DFT results

1. rhombohedral Al$_4$CdSb$_4$Se in R3m: DD-PBE0 calculated E$_g$ (direct) 1.273 eV
2. trigonal SnRbCsF$_6$ in P312: DFT (LDA) (remark: doubtful: it includes the strain energy of another functional's geometry) formation energy from the elements -2.89 eV per atom
3. LiAlSe2 in I-42d: r2SCAN-L (remark: doubtful: it includes the strain energy of another functional's geometry) formation energy from the elements -1.21 eV per atom
4. TaNbN2 in Pmma: DFT-PBEsol formation energy from the elements -1.29 eV per atom
5. full-Heusler Co$_2$MnSi: RPA@PBEsol (remark: doubtful: it includes the strain energy of another functional's geometry) formation energy from the elements -0.38 eV per atom; vs measured: formation enthalpy -169.6 kJ/mol (powder, 298 K, high-temperature direct synthesis calorimetry)
6. Zr3SiN in Cmcm: DFT-HSE06 density of states within about 0.2 eV of the Fermi energy 0.355 states/eV per atom
7. monoclinic Ni$_2$CrTe$_4$ in C2/m: DFT-PBEsol mean distance between the nickel site and the 9 closest atoms 2.864 angstrom
8. monoclinic PbBeMgGeAs$_4$ in C2: evGW0@r2SCAN (remark: doubtful) calculated electronic band gap 0.46 eV
9. Ir2RhS8 in P-1: PET-OMAD-S (machine-learned potential) atomic volume 16.1 Å³/atom
10. L21 Ir$_2$MnSi: PBEsol+SOC magnetization M 1.19 μB per atom
11. Cd2SnSe3S in Cm: DFT-HSE06 unit cell dimension a 8.681 angstrom, cell parameter along the b axis 8.579 angstrom, cell length c 7.005 angstrom, crystal density 4.911 g/cm³, average nearest-neighbor distance 2.506 angstrom, interaxial angle β in the conventional cell 127.4 degrees
12. La12PdAuIn4 in P-62m: DFT-r2SCAN unit cell dimension a 9.093 angstrom, cell length c 8.060 angstrom, crystal density 6.990 g/cm³, average nearest-neighbor distance 3.234 angstrom, minimum first-shell distance around In 3.398 angstrom, maximum distance from In to its first-shell neighbors 3.701 angstrom